{"formula": "Hf3Al3C5", "sg": "P6_3/mmc", "xc": "r²SCAN, from the Fermi surface", "directionally averaged Drude plasma energy [eV]": 3.63}
{"formula": "TiCoBi", "sg": "F-43m", "xc": "r2SCAN", "shear modulus [GPa]": 62, "Young modulus [GPa]": 162}
{"formula": "BaPbSn2O6", "sg": "R3", "xc": "r²SCAN+rVV10", "shear modulus [GPa]": 86, "Young modulus [GPa]": 218}
{"formula": "Fe3N", "sg": "C2221", "xc": "r2SCAN", "largest atom-resolved magnetic moment [Bohr magnetons]": 2.55, "saturation magnetic polarisation Js [T]": 0.00, "absolute DOS spin polarization at EF [%]": 0.00, "E(lowest non-FM order) − E(FM) [meV per magnetic atom]": -28, "observed": "Fe3N (P6322): ordered moment = 2.2 μB (powder, for Fe, 4.2 K, time-of-flight neutron diffraction); Fe3N (ε, P6322): saturation magnetisation = 1.407 T (298 K)"}
{"formula": "YGe2Si6O", "sg": "R-3m", "xc": "HSE06", "calculated smallest direct gap [eV]": 1.73}
{"formula": "SrMgOTe", "sg": "P3m1", "xc": "r2SCAN", "net magnetic moment μ [μ_B/atom]": 0.0}
{"formula": "Zr2O3S", "sg": "P4/nmm", "xc": "an independent-particle absorption spectrum (r²SCAN, shifted to HSE06's gap)", "calculated offset of the absorption edge above Eg [eV]": 0.10, "birefringence at 589 nm": 0.053, "index of refraction n for 589 nm light": 2.79}
{"formula": "K10Zn4Ge4S17", "sg": "I-4m2", "xc": "HSE06", "formation energy per atom [eV atom⁻¹]": -1.1}